Ag2Cu2F5 (space group Cm) / hybrid DFT (HSE06) / largest absolute integrated magnetization in any Cu atomic sphere: 0.70 μB
Li2FeIn(P2O7)2 (space group P1) / hybrid DFT (HSE06) / largest absolute integrated magnetization in any Fe atomic sphere: 4.09 μB
SrTi2F11 (space group P-1) / hybrid DFT (HSE06) / largest absolute integrated magnetization in any F atomic sphere: 0.48 μB
C12H12CuN2O6S (space group C2/c) / hybrid DFT (HSE06) / largest absolute integrated magnetization in any Cu atomic sphere: 0.76 μB
C7H7Cl2CuN7 (space group P-1) / hybrid DFT (HSE06) / largest absolute integrated magnetization in any Cu atomic sphere: 0.70 μB
Cu3Ir4O12 (space group Im-3) / hybrid DFT (HSE06) / largest absolute integrated magnetization in any Cu atomic sphere: 0.42 μB / largest absolute integrated magnetization in any Ir atomic sphere: 0.39 μB / largest absolute integrated magnetization in any O atomic sphere: 0.11 μB
Cs2SrMnBr6 (space group P-3m1) / hybrid DFT (HSE06) / largest absolute integrated magnetization in any Mn atomic sphere: 4.57 μB
Cs3NaCa2F9 (space group P-3m1) / hybrid DFT (HSE06) / largest absolute integrated magnetization in any F atomic sphere: 0.17 μB
Ag2V2O7 (space group C2/m) / hybrid DFT (HSE06) / largest absolute integrated magnetization in any Ag atomic sphere: 0.50 μB
AgCrSnCl6 (space group P312) / hybrid DFT (HSE06) / largest absolute integrated magnetization in any Cr atomic sphere: 2.79 μB
Cs2Ni(SO4)2·6H2O (space group P21/c) / hybrid DFT (HSE06) / largest absolute integrated magnetization in any Ni atomic sphere: 1.75 μB
LiVI4 (space group P-1) / hybrid DFT (HSE06) / largest absolute integrated magnetization in any V atomic sphere: 2.00 μB
La5Pt2O12 (space group C2/m) / hybrid DFT (HSE06) / largest absolute integrated magnetization in any Pt atomic sphere: 0.17 μB / largest absolute integrated magnetization in any O atomic sphere: 0.13 μB
LaBi3Mn8O20 (space group Pm) / hybrid DFT (HSE06) / largest absolute integrated magnetization in any Mn atomic sphere: 3.31 μB
BaCrF4 (space group C2/m) / hybrid DFT (HSE06) / largest absolute integrated magnetization in any Cr atomic sphere: 3.05 μB
Ni5SnS2 (space group I4/mmm) / hybrid DFT (HSE06) / largest absolute integrated magnetization in any Ni atomic sphere: 0.77 μB / largest absolute integrated magnetization in any S atomic sphere: 0.11 μB
C6H6Br2Cl2CuN4 (space group C2/c) / hybrid DFT (HSE06) / largest absolute integrated magnetization in any Cu atomic sphere: 0.64 μB
CsTmMnBr6 (space group P312) / hybrid DFT (HSE06) (remark: 4f moments left out) / largest absolute integrated magnetization in any Mn atomic sphere: 4.57 μB
MnVBr4 (space group P2/m) / hybrid DFT (HSE06) / largest absolute integrated magnetization in any Mn atomic sphere: 4.55 μB / largest absolute integrated magnetization in any V atomic sphere: 2.59 μB
YCu2O4 (space group C2/c) / hybrid DFT (HSE06) / largest absolute integrated magnetization in any Cu atomic sphere: 0.70 μB
FrMn2O4 (space group P-1) / hybrid DFT (HSE06) / largest absolute integrated magnetization in any Mn atomic sphere: 3.32 μB
Ag7IrF12 (space group P-1) / hybrid DFT (HSE06) / largest absolute integrated magnetization in any Ir atomic sphere: 0.53 μB / largest absolute integrated magnetization in any Ag atomic sphere: 0.26 μB
Ba6Co6O16F (space group Cm) / hybrid DFT (HSE06) / largest absolute integrated magnetization in any Co atomic sphere: 2.79 μB / largest absolute integrated magnetization in any O atomic sphere: 0.24 μB
CsRb2U2O7 (space group Cmcm) / hybrid DFT (HSE06) / largest absolute integrated magnetization in any U atomic sphere: 0.83 μB
KAg2FeV2O8 (space group P-3) / hybrid DFT (HSE06) / largest absolute integrated magnetization in any Fe atomic sphere: 4.08 μB [measured: ordered moment 3 μB (for Fe, 1.5 K, neutron powder diffraction)]
CaCu3O4 (space group Pm-3n) / hybrid DFT (HSE06) / largest absolute integrated magnetization in any Cu atomic sphere: 0.67 μB
Ag6MnF12 (space group R-3) / hybrid DFT (HSE06) / largest absolute integrated magnetization in any Mn atomic sphere: 2.62 μB / largest absolute integrated magnetization in any Ag atomic sphere: 0.23 μB
Cs3MnI5 (space group I4/mcm) / hybrid DFT (HSE06) / largest absolute integrated magnetization in any Mn atomic sphere: 4.50 μB
rhombohedral LaFeO3 (space group R-3c) / hybrid DFT (HSE06) / largest absolute integrated magnetization in any Fe atomic sphere: 3.97 μB [measured: LaFeO3 (Pnma): ordered moment 3.77 μB (powder, for Fe, time-of-flight neutron diffraction)]
La2CoTi3O10 (space group I-4m2) / hybrid DFT (HSE06) / largest absolute integrated magnetization in any Co atomic sphere: 2.60 μB
KSrCrCl6 (space group P-31c) / hybrid DFT (HSE06) / largest absolute integrated magnetization in any Cr atomic sphere: 2.78 μB
Fe2PaHfO8 (space group I-4m2) / hybrid DFT (HSE06) / largest absolute integrated magnetization in any Fe atomic sphere: 3.66 μB